We ran DFT (PBE) on Zn2SnMgO4 (P-42m) (at p = 12 GPa) and found that its minimum optical phonon frequency ω_min at the Γ point (imaginary modes negative) is 72.99 cm^-1. We ran DFT (PBEsol) on CoFeLa2O6 (C2/c) and found that its crystallographic density Dx is 7.321 g cm⁻³, its mean NN distance is 2.014 angstrom, its unit-cell parameter a is 7.646 angstrom, its lattice constant b is 7.594 angstrom, its c lattice constant is 7.635 angstrom and its conventional-cell β is 90.84 degrees. Experimentally, BN (hexagonal (layered), P63/mmc) has a smallest direct gap of 6.42 eV (film, 300 K, photocurrent excitation spectroscopy). We ran rev-vdW-DF2 on boron nitride (Fmm2) and found that its calculated Eg^dir is 4.497 eV. We ran mBJ on LaYIn2O6 (P3m1) (at 6 GPa) and found that its calculated Eg^dir is 3.334 eV. When Hf2YKO6 (Amm2) (at p = 15 GPa) is calculated with DFT (PBEsol) (remark: doubtful), the CBM effective mass is 0.75 m0. We ran PET-MAD-S 1.6 (machine-learned potential) on cubic zirconium oxysulfide (+1.5% axial strain in the [111] direction) and found that its energy relative to the unstrained structure is 1.616 meV/atom and its σ (uniaxial, tension positive) is 2.224 GPa. We ran SevenNet-0 (machine-learned potential) on manganese aluminate spinel and found that its average volume per atom is 10 Å³/atom. When NiCo7Fe8 (P4/mmm) (biaxially strained by -0.5% in the (001) plane) is calculated with DFT (PBE), the strain perpendicular to the (001) plane is 0.638 %. Measurements on unstrained MgF2 (rutile, P42/mnm) find a highest zone-centre phonon of 511.2 cm⁻¹ (single crystal, 300 K, Raman spectroscopy). We ran DFT (PBEsol) on rutile MgF2 (P42/mnm) (+0.5% biaxial strain in the (001) plane) (remark: without LO-TO splitting) and found that its highest Γ-point phonon frequency is 500 cm^-1. When MoHf2S3Te3 (Cm) is calculated with vdW-DF, the density of states within about 0.2 eV of the Fermi energy is 0.726 states/eV per atom. When Pb3SnSe3Te (P4mm) is calculated with PET-OMat-S (machine-learned potential) (remark: doubtful: it includes the strain energy of another functional's geometry), the E_form is -0.5 eV atom⁻¹. We ran EAM (force field) on MoW2 (P-3m1) (biaxially strained by +1.5% in the (0001) plane) (remark: without LO-TO splitting) and found that its highest Γ-point phonon frequency is 233 cm^-1. When AlGaBP3 (C2221) (sheared by +1.5% between the [010] and [001] axes) is calculated with PBE0@PBE, the calculated E_gap is 2.5 eV. When WSTe (P-6m2) (-2.4% biaxial strain in the (0001) plane) is calculated with PBE+D3(BJ) (remark: without LO-TO splitting), the highest Γ-point phonon frequency is 417 cm^-1. When Na2H3CO4F (P21/m) (biaxially strained by +1% in the (010) plane) is calculated with SevenNet-0 (machine-learned potential), the energy relative to the unstrained structure is 0.599 meV/atom and the mean in-plane normal stress in the tension-positive convention is 0.877 GPa. We ran PET-OMat-S (machine-learned potential) on Pd2NiSi6 (I4/mmm) and found that its average volume per atom is 15 Å³/atom. In the lab, SnCo2Zr (Fm-3m) shows a volume of 15.13 Å³/atom (diffraction). We ran vdW-DF-C09 on Heusler SnCo2Zr (Fm-3m) and found that its average volume per atom is 15 Å³/atom. When AlBN2 (P3m1) (+2.4% uniaxial strain along [0001]) is calculated with GW (G0W0@PBE), the calculated Eg^dir is 6.124 eV. We ran DFT (PBEsol) on SnCdBaH2 (P3m1) and found that its crystallographic density Dx is 6.223 g cm⁻³, its mean NN distance is 2.058 angstrom, its unit-cell parameter a is 4.846 angstrom, its c lattice constant is 4.861 angstrom and its average distance from the Ba site to its 6 nearest neighbors is 2.825 angstrom. We ran DFT (PBEsol) on sodium chromite (C2/m) (+1.5% axial strain in the [001] direction) and found that its average volume per atom is 10 Å³/atom. When MoSi2 (I4/mmm) is measured, the highest zone-centre phonon is 440 cm⁻¹ (Raman scattering). When alpha-MoSi2 (I4/mmm) is calculated with DFT (PBE) (remark: without LO-TO splitting), the highest Γ-point phonon frequency is 425 cm^-1. We ran DFT (PBE) on cubic bismuth trifluoride (remark: without LO-TO splitting) and found that its highest Γ-point phonon frequency is 331 cm^-1. We ran DFT (PBEsol) on VTaSe5 (I4mm) (at p = 1.5 GPa) and found that its density of states within about 0.2 eV of the Fermi energy is 0.639 states/eV per atom. We ran r2SCAN+D3(BJ)-ATM on MoSeTe (R3m) (sheared by +4.5% between the [1-100] and [0001] axes) (remark: doubtful) and found that its CBM effective mass is 0.62 m0. In experiments on Se (P21/c), the volume is 30.13 Å³/atom (diffraction). When selenium (Pm-3m) is calculated with CHGNet 0.3.0 (machine-learned potential), the average volume per atom is 22 Å³/atom. When Ni3LiNa2O6 (P-1) (biaxially strained by -3% in the (010) plane) is calculated with DFT (r2SCAN), the calculated E_gap is 0.0 eV. When NaLaZr2O6 (I-42m) is calculated with BLYP (remark: doubtful), the CBM effective mass is 1.21 m0. As measured, CdSb (Pbca) has a volume of 28.46 Å³/atom (diffraction). We ran PET-OMat-S (machine-learned potential) on cadmium antimonide (P63mc) and found that its average volume per atom is 34 Å³/atom. We ran DFT (r2SCAN) on PdNi (P-6m2) (in the unit cell of NiCu) and found that its density of states within about 0.2 eV of the Fermi energy is 1.293 states/eV per atom, its mean carrier speed at the Fermi energy is 3.083 10⁵ m/s, its near-EF spin polarization is -74.05 % and its largest local magnetic moment (spin contribution) is 0.787 Bohr magnetons. We ran MACE-MPA-0+D3(BJ) (machine-learned potential) on platinum disulfide (P-3m1) (+3% axial strain in the [1-100] direction) (remark: doubtful: it relaxed to a cell whose proportions differ from the given one's by over 8%) and found that its minimum optical phonon frequency ω_min at the Γ point (imaginary modes negative) is 269.2 cm^-1. We ran DFT-LDA on ordered GeS0.5Se0.5 (P21/m) (sheared by +1.5% between the [100] and [010] axes) and found that its hole conductivity effective mass (directional harmonic mean) is 0.418 m0, its energy relative to the unstrained structure is 0.770 meV/atom and its shear stress is 0.804 GPa. When CeC3O6H3 (R3m) is calculated with DFT (PBEsol) (remark: doubtful), the density of states within about 0.4 eV of the Fermi energy is 0.508 states/eV per atom.